Calculated properties

Task: estimate the PBE+D3(BJ) result for Sb substituting for Te in Sn2S2SeTe in P3m1 (under +1% of biaxial strain in the (0001) plane (on the ordered crystal's own axes), 1 in 4).
Answer: lattice constant a 3.837 Å, lattice constant c 11.92 Å, mean distance from the doped site to its 3 nearest neighbours 3.024 Å and change in volume per atom -0.113 %

Task: estimate the LDA result for the (110) surface of 3C-SiC in F-43m (6.2 Å film, hydrogen-capped).
Answer: ionization energy 5.33 eV

Task: estimate the AM05 result for the neutral point defect V_Bi in bismuth antimonate in Cmmm (24-atom supercell) (remark: doubtful).
Answer: net spin moment of the cell 0.425 μB and largest spin moment on one atom 0.050 μB

Q: What does MACE-MPA-0+D3(BJ) (machine-learned potential) give for Zn4CdHgS6 in Pm?
A: The volume is 21.4 Å³/atom.

Q: What does r²SCAN give for a CuPN2(110) slab in I-42d (7.7 Å slab)?
A: The mean distance to the nearest neighbour is 1.707 Å, the distance between the film's outermost nuclei is 7.384 Å and the shortest distance between two atoms is 1.548 Å.

Q: What does r²SCAN give for a ZrGa2-type TiAl2(010) slab (6.1 Å slab)?
A: The work function is 4.34 eV.

Task: estimate the LDA result for ordered Na0.5Li0.5NbO3 in R3.
Answer: lattice constant a 5.272 Å and lattice constant c 13.68 Å

Task: estimate the r²SCAN result for a BaLi2GeS4(100) slab in I-42m (10.0 Å slab).
Answer: surface energy 0.50 J/m2

Task: estimate the PET-MAD-S 1.6 (machine-learned potential) result for ordered BiSbSe1.5Te1.5 in Cm.
Answer: shear modulus (Hill average) 11.40 GPa and Young's modulus (Hill average) 28.27 GPa

Q: What does r²SCAN give for ordered AlAs0.75Sb0.25 in Pmm2 (remark: doubtful)?
A: The hole mass (harmonic mean over directions) is 0.364 m_e.

Task: estimate the PBE0 result for the point defect Sb_Sn in TiSnS4 in P3m1 (1 of 4 replaced).
Answer: computed gap between filled and empty levels 0.000 eV

Task: estimate the PBE+D3(BJ) result for a nanosheet of Sn3S2Se4 in C2/m (layer number N = 1).
Answer: electron affinity 5.17 eV

Task: estimate the LAK result for the neutral point defect Li_i in Ge2BiSbS5 in R3m (36-atom simulation cell, with respect to the elemental phases) (remark: doubtful: it includes the strain energy of another functional's geometry).
Answer: formation energy -1.33 eV

Q: What does LDA+U give for an iron(II) oxide(101) slab in P42/mmc (4.9 Å slab) (remark: not the ground state)?
A: The largest spin moment on one atom is 3.718 μB.

Task: estimate the PBEsol result for a slab model of the (10-10) surface of gallium nitride (thickness ~14 Å, In replacing the outermost Ga atoms).
Answer: mean distance to the nearest neighbour 1.943 Å, height between the outermost atoms 12.22 Å and distance from a replaced site to the nearest atom of the rest of the film 2.053 Å

Task: estimate the LAK result for a sphalerite-type cadmium telluride(110) slab (4.7 Å slab) (remark: doubtful: it includes the strain energy of another functional's geometry).
Answer: surface energy 0.24 J/m2

Task: estimate the r²SCAN result for an ordered Hf0.5Zr0.5Si(010) slab in Pmc21 (10.5 Å slab).
Answer: work function 3.89 eV

Q: What does PBEsol give for a D024 TiNi3(0001) slab (14.4 Å slab)?
A: The computed band gap is 0.00 eV.

Task: estimate the PBE result for the point defect Mg_In in ordered Ga0.5In0.5N in R-3m (1 of 7 replaced).
Answer: lattice constant a 3.158 Å, lattice constant c 15.52 Å, mean distance from the doped site to its 6 nearest neighbours 2.304 Å and change in volume per atom -1.447 %

Q: What does PBEsol give for the point defect Ta_Mo in MnB2MoO6 in R-3 (1 of 4 replaced)?
A: The net spin moment of the cell is 13 μB and the largest spin moment on one atom is 4.386 μB.

Task: estimate the PBE+D3(BJ) result for an ordered HgSe0.5Te0.5(11-20) slab in P3m1 (6.6 Å slab).
Answer: ionization energy 5.21 eV

Task: estimate the PBEsol result for an indium(10-10) slab in P63/mmc (8.6 Å slab).
Answer: computed band gap 0.00 eV
As measured, bulk In (phase not stated) has a band gap of 0 eV (a metal, no gap).

Task: estimate the PBEsol+D3 result for a LiCaN(010) slab in Pnma (7.3 Å slab).
Answer: electron affinity 2.34 eV

Task: estimate the r²SCAN result for a nanosheet of HfPt3Se4Te4 in P3m1 (layer number N = 1) (remark: doubtful).
Answer: electron affinity 5.03 eV

Q: What does LDA give for a CrTiHfN3(110) slab in I4mm (4.3 Å slab)?
A: The work function is 2.89 eV.

Task: estimate the PBEsol result for CsK2Na in P4/mmm.
Answer: density of states within about 0.4 eV of the Fermi level 0.852 states/eV per atom, highest zone-centre vibration of the computed cell 90.22 cm⁻¹ and energy of mixing from CsK3 and CsNa3 in the P4/mmm structure 3.520 meV/atom

Task: estimate the LDA result for the (001) surface of rock-salt MgS in Fm-3m (7.8 Å film) (remark: doubtful: it includes the strain energy of another functional's geometry).
Answer: surface energy 0.60 J/m2

Q: What does r²SCAN give for a sphalerite zinc selenide(110) slab (12.2 Å slab)?
A: The ionization energy is 6.01 eV.
When it is measured, the ionisation energy is 6.82 eV ((110) face).

Q: What does PBEsol give for In substituting for Al in PtCuAl4 in I422 (1 in 16)?
A: The density of states within about 0.4 eV of the Fermi level is 0.355 states/eV per atom.

Task: estimate the PBEsol result for ordered CdTe0.5Se0.5 in P-4m2.
Answer: transverse speed of sound in a polycrystal 1.593 km/s and elastic Debye temperature 169.7 K

Task: estimate the PBEsol result for GaBP2 in R3m.
Answer: bulk modulus 112 GPa

Q: What does PBEsol give for a ZrNbCN(11-20) slab in P3m1 (4.7 Å slab)?
A: The work function is 3.64 eV.